## In5GaAs6 (Amm2, no. 38), neutral indium-site vacancy (V_In) (next to 6 As and 2 In), 24 atoms/cell
r2SCAN results
near-Fermi-level density of states (DOS, window half-width ≈ 0.4 eV): 0.294 states/eV per atom

## Sb2Te3 (Immm, no. 71), neutral antimony-site vacancy (V_Sb) (site 2 of 2), Te-rich environment, 30 atoms per supercell
MACE-MPA-0 (machine-learned potential) results
E_f: -0.45 eV

## MoNiP (P-62m, no. 189), cobalt incorporated on the nickel sublattice (Co_Ni), 1 in every 9 substituted
PET-OMat-S (machine-learned potential) results
substitution energy: -0.14 eV

## rock-salt CaS (Fm-3m, no. 225), (001) slab, film 11.3 angstroms in thickness
PW91 results
EA: 2.40 eV

## Pt2Bi3Sb (R-3, no. 148), (0001) slab, film 7.9 angstroms in thickness
PBEsol results
near-Fermi-level density of states (DOS, window half-width ≈ 0.2 eV): 0.488 states/eV per atom

## HfTa4NbN6 (Cm, no. 8)
PBE results
mean interatomic distance between niobium and its 6 nearest neighbouring atoms: 2.284 Å
mean interatomic distance between tantalum and its 6 nearest neighbouring atoms: 2.221 Å

## TiFeB2 (Pmn21, no. 31)
r2SCAN results
remark: not the ground state; doubtful: it includes the strain energy of another functional's geometry
heat of formation: -0.59 eV/atom

## HfSe2 (P21/c, no. 14), (001) slab, film 9.7 angstroms in thickness
PBEsol results
surface energy γ: 0.74 J/m2

## Ga2AlAs2Sb (Cm, no. 8), neutral gallium interstitial (Ga_i), 36 atoms/cell
PBE results
calculated gap between the highest occupied and lowest unoccupied levels: 0.000 eV

## rhombohedral ZnIn2S4 (R3m, no. 160), antimony incorporated on the sulfur sublattice (Sb_S) (next to 3 In), x_Sb = 6.25%
r2SCAN+D3(BJ) results
unit cell dimension a: 3.850 Å
unit-cell parameter c: 37.69 Å
⟨dNN⟩ (dopant site, 3-fold coordination): 2.883 Å
ΔV/V (per-atom volumes): 1.621 %

## Ba2GeSi, (010)-oriented film, ~8 Å thick, indexed on the ordered crystal's axes
PBE results
vacuum work function: 3.09 eV

## NiAs-type IrSn, (10-10) slab, film 3.5 angstroms in thickness
r2SCAN results
near-Fermi-level density of states (DOS, window half-width ≈ 0.2 eV): 1.006 states/eV per atom

## Ge2SeS (Pmc21, no. 26), isolated sheet, 1L
rev-vdW-DF2 results
ionisation energy: 4.79 eV
measured: Ge2SeS (alloy, Pnma): ionisation energy 5.6 eV (XPS)

## WTe2 (Pmn21), sheet, 2 layers
LDA results
vacuum work function: 4.65 eV
measured: WTe2 (Pmn21): work function 4.9 eV ((001) face, laser ARPES)

## GaAl2NAs2 (Imm2, no. 44), (100) slab, film 5.7 angstroms in thickness
PET-OMAD-S (machine-learned potential) results
surface energy γ: 0.77 J/m2

## GeC (P-6m2, no. 187), neutral germanium interstitial (Ge_i), Ge-rich environment, 36 atoms per supercell
PBE results
remark: doubtful: it includes the strain energy of another functional's geometry
E_f: 7.82 eV